When Cu2AlBSe4 (space group I-4) is calculated with DFT-PBEsol (remark: without LO-TO splitting), the top zone-centre optical mode is 549 cm^-1.
When Ba3 O9 Y4 (space group R3, #146) (-1% biaxial strain parallel to (10-10)) is calculated with DFT-PBEsol, the calculated band gap Eg is 3.45 eV. As measured, unstrained Ba3 O9 Y4 (R3) has a band gap of 5.59 eV (powder, diffuse reflectance).